Simulation summary

Q: What does GFN1-xTB (tight binding) give for ordered In0.25Al0.75P0.25As0.75 in No. 156?
A: The volume is 22.6 Å³ per atom.

Q: What does LDA give for VW3CN3 in Pmm2?
A: The volume is 9.6 Å³ per atom.

Q: What does PBEsol give for ZnPb3Se4 in No. 38?
A: The volume is 26.9 Å³ per atom.

Task: estimate the r²SCAN+D3(BJ) result for InAuTe2 in No. 1.
Answer: volume 30.7 Å³ per atom

Task: estimate the PBEsol result for Al4Pt2RhAg in No. 99.
Answer: volume 14.4 Å³ per atom

Q: What does HSE06+D3 give for BeS in No. 129?
A: The volume is 16.0 Å³ per atom.

Q: What does r²SCAN give for Be4Se3O in No. 215 (-2% uniaxial strain along [110])?
A: The volume is 13.9 Å³ per atom.

Q: What does HISS give for Ga2V2Y in No. 139 (at 20 GPa)?
A: The volume is 15.2 Å³ per atom.

Task: estimate the HSE06 result for Ba2Al3Si in P-6m2.
Answer: volume 29.5 Å³ per atom

Q: What does PET-MAD-S 1.6+D3(BJ) (machine-learned potential) give for KSbS2 in No. 15 (-1.5% uniaxial strain along [010])?
A: The volume is 28.3 Å³ per atom.

Q: What does HSE06 give for Al5NiSc3 in No. 189?
A: The volume is 17.6 Å³ per atom.

Q: What does r²SCAN give for InLiAs in No. 164?
A: The volume is 22.8 Å³ per atom.

Q: What does PBEsol give for YInSc2Te2 in P4mm (+1.6% biaxial strain in the (001) plane)?
A: The volume is 25.9 Å³ per atom.

Task: estimate the r²SCAN+D3(BJ)-ATM result for ordered In0.6Al0.4Sb in No. 119.
Answer: volume 32.4 Å³ per atom

Task: estimate the optPBE-vdW result for ZnIrNbMg in No. 216.
Answer: volume 16.0 Å³ per atom

Q: What does HSE06 give for TiNbGe in No. 139?
A: The volume is 16.2 Å³ per atom.

Q: What does optB88-vdW give for SrLiP in No. 63?
A: The volume is 22.2 Å³ per atom.

Q: What does rVV10 give for ordered Cd0.75Zn0.25Se0.5Te0.5 in No. 160?
A: The volume is 31.6 Å³ per atom.

Task: estimate the PET-OMat-S (machine-learned potential) result for Cu2SiSe3 in Imm2.
Answer: volume 21.3 Å³ per atom

Q: What does HSE06 give for ordered Al0.5In0.5GaNAs in No. 6?
A: The volume is 17.3 Å³ per atom.

Q: What does BEEF-vdW give for Fe3SnGe2 in No. 191 (-1.5% uniaxial strain along [11-20])?
A: The volume is 15.6 Å³ per atom.

Task: estimate the optB88-vdW result for wurtzite GaP in P63mc (-0.75% biaxial strain in the (10-10) plane).
Answer: volume 20.5 Å³ per atom
In the lab, unstrained GaP (F-43m) shows a volume of 20.24 Å³/atom (diffraction).

Task: estimate the PBEsol result for ordered Sn0.6Si0.3Ge0.1 in No. 160.
Answer: volume 28.8 Å³ per atom

Q: What does r²SCAN+D3(BJ)-ATM+SOC give for InScS3 in No. 36?
A: The volume is 23.4 Å³ per atom.